Computed values

[PBE+D3(BJ)] AlGa2N3 [P3m1], substitutional carbon on the nitrogen site (site 5 of 6), 16.7% C: theoretical gap between the highest occupied and lowest unoccupied levels = 0.000 eV
[DFT (PBE)] ordered W0.5Mo0.5N [Pnnm], (100) surface plane, 7.4 Å film: average nearest-neighbor distance = 2.111 angstrom, separation of the film's two opposite outermost atomic planes = 6.278 angstrom, min. internuclear distance = 2.083 angstrom
[DFT (PBEsol)] Li2Mg2AsP [P-4m2]: average volume per atom = 18.5 Å^3/atom
[rev-vdW-DF2] SnMgO2 [Aem2], sheet, 1 layer: ionisation energy = 5.28 eV
[DFT (PBEsol)] bismuth oxyselenide [I4/mmm], (101) surface plane, 11.1 Å film: ionisation energy = 4.60 eV; vs measured: Bi2O2Se (I4/mmm): ionisation energy 5.1 eV (n-type, valence band level)
[DFT (PBEsol)] AuIn2 [P4/nmm], (100) surface plane, 7.1 Å film: D(E) averaged from about 0.2 eV below to about 0.2 eV above EF = 0.420 states/eV per atom
[DFT (PBEsol)] CGeSi2 [R3m], (11-20) surface plane, 5.1 Å film: specific surface energy = 0.88 J/m2
[DFT (PBEsol)] MgMnMo2N4 [P-3m1], (11-20) surface plane, 4.3 Å film: magnetization M = 0.19 μB per atom
[RPBE] MgCu2ZrC2 [P4/mmm], neutral Cu vacancy, 24-atom cell, from the pure elements (remark: doubtful: it includes the strain energy of another functional's geometry): defect formation enthalpy ΔHf = 1.59 eV
[DFT (PBEsol)] HfSe6VZr, nanosheet: D(E) averaged from about 0.4 eV below to about 0.4 eV above EF = 0.448 states/eV per atom, electron spin polarization in an energy window around EF = 70.50 %, max. atomic spin moment ms = 1.187 Bohr magnetons
[DFT (PBE)] HgMg3S3Se [P3m1], (11-20) surface plane, 4.1 Å film: specific surface energy = 0.22 J/m2
[DFT (PBEsol)] ordered Hf0.5Zr0.5O2 [P21/m], neutral hafnium vacancy, 24-atom cell: total spin magnetic moment of the cell = 4 Bohr magnetons
[BLYP] Na4SeSO8 [F222], neutral Na interstitial, 28-atom cell: theoretical largest Eg near the Fermi energy = 1.726 eV, theoretical gap between the highest occupied and lowest unoccupied levels = 0.716 eV
[r2SCAN meta-GGA] Zr3C [P6322]: average volume per atom = 19.1 Å^3/atom
[DFT (PBEsol)] GeSiTa [C2], (001) surface plane, 13.3 Å film: average nearest-neighbor distance = 2.566 angstrom, separation of the film's two opposite outermost atomic planes = 11.96 angstrom, min. internuclear distance = 2.523 angstrom
[DFT (PBE)] ordered Hf0.25Zr0.75O2 [Immm], (010) surface plane, 10.4 Å film: specific surface energy = 1.01 J/m2
[DFT (PBE)] fluorite-type cobalt disilicide, (111) surface plane, 9.3 Å film: average nearest-neighbor distance = 2.312 angstrom, separation of the film's two opposite outermost atomic planes = 7.665 angstrom, min. internuclear distance = 2.296 angstrom
[PBE+D3(BJ)] SnP2S6 [R3]: lattice parameter a = 5.987 angstrom, length of lattice vector c = 19.15 angstrom, volumetric mass density = 3.126 g cm⁻³, average nearest-neighbor distance = 2.094 angstrom, average interlayer spacing = 6.384 angstrom; vs measured: a = 5.999, c = 19.424 Å (layered rhombohedral R3, hexagonal setting)
[DFT (PBEsol)] MoSi6W2 [Fmmm], (001) surface plane, 20.4 Å film: WF = 4.37 eV
[DFT (PBE)] In2Al2P2SbAs [Pm]: volumetric mass density = 4.241 g cm⁻³, average nearest-neighbor distance = 2.478 angstrom, average distance from As to its 4 nearest neighbors = 2.576 angstrom, average distance from Sb to its 4 nearest neighbors = 2.688 angstrom
[PET-MAD-S 1.6 (machine-learned potential)] Ag2PdSn [Pmn21]: incompressibility = 102 GPa
[SevenNet-0 (machine-learned potential)] MoReS3Se [Pm], sheet, 1 layer (remark: doubtful: it includes the strain energy of another functional's geometry): formation energy per atom = -0.62 eV/atom
[DFT (PBEsol)] SnSi3CGe3 [Cm], (010) surface, 9.6 Å film: specific surface energy = 1.16 J/m2
[DFT (PBE)] Bi3Ga2In [P3m1], substitutional tin on the gallium site (site 1 of 2), 25% Sn: lattice parameter a = 4.738 angstrom, length of lattice vector c = 11.60 angstrom, ⟨d⟩ from the doped site to its 4 NNs = 2.991 angstrom, volume change per atom = 5.043 %
[DFT (PBEsol)] CdSSeZn [R3m], (11-20) surface plane, 4.1 Å film: average nearest-neighbor distance = 2.332 angstrom, separation of the film's two opposite outermost atomic planes = 2.435 angstrom, min. internuclear distance = 2.259 angstrom
[rev-vdW-DF2] Sn2SSe [Pmc21], sheet, 3 layers: theoretical energy gap = 0.74 eV
[DFT (PBE)] AlBN2 [R3m], (11-20) surface plane, 4.3 Å film: electron affinity χ = 3.74 eV
[HSE06 hybrid DFT] WS2, neutral S vacancy in a sheet, 36-atom cell: ionisation energy = 6.19 eV
[DFT-LDA] molybdenum monocarbide, (11-20)-oriented film, about 7 Å thick: WF = 4.56 eV
[DFT (PBEsol)] CoNiGeSi [Pmm2], (110) surface, 4.4 Å film (remark: doubtful: the cells may differ in a second way, such as a distortion that only some of them made, so their differences needn't come from the stated change): WF = 4.90 eV
[DFT (PBEsol)] FeNi [P-6m2], (11-20) surface plane, 4.9 Å film: magnetization M = 1.77 μB per atom
[DFT (PBEsol)] rock-salt cerium monotelluride, (001) surface plane, 12.5 Å film: specific surface energy = 0.52 J/m2